Calculated properties

Crystal  Space group  Case  Method  Result  measured
monoclinic BiInSb₂Te₆  Cm  -  PBE+D3(BJ)  cell parameter a 20.09 Å; b lattice parameter 4.310 Å; lattice constant c 7.383 Å; density 6.984 g/cc; average nearest-neighbor distance 3.004 Å; β (conventional cell) 97.52 degrees  -
ilmenite-type ZnTiO₃  -  (0001) facet, 9.2 Å slab  r²SCAN  surface formation energy 0.73 J/m²  -
monoclinic Sb₂S₃  C2/m  ultrathin sheet, 2 layers thick  HSE06@PBE  ionization energy 6.26 eV  -
PtCoOSe  R3m  (11-20) surface, 6.1 Å film  PBEsol  average nearest-neighbor distance 1.971 Å; slab thickness between the outermost nuclei 5.086 Å; minimum interatomic distance 1.785 Å  -
trigonal NiCuAl₃  P3m1  -  PBEsol  DOS within ~0.2 eV of E_F 0.199 states/eV per atom  -
ilmenite-type ZnSnO₃  -  -  HSE06@PBE  calculated energy gap 2.98 eV  optical gap = 3.7 eV (at an unstated temperature, by optical absorption)
monoclinic Ti₅Nb  Cm  (010) facet, 5.7 Å slab  MACE-MPA-0 (machine-learned potential)  surface formation energy 1.80 J/m²  -
monoclinic TaNb₂P₃  Cc  (010) facet, 7.0 Å slab  PBEsol  average nearest-neighbor distance 2.440 Å; slab thickness between the outermost nuclei 6.108 Å; minimum interatomic distance 2.364 Å  -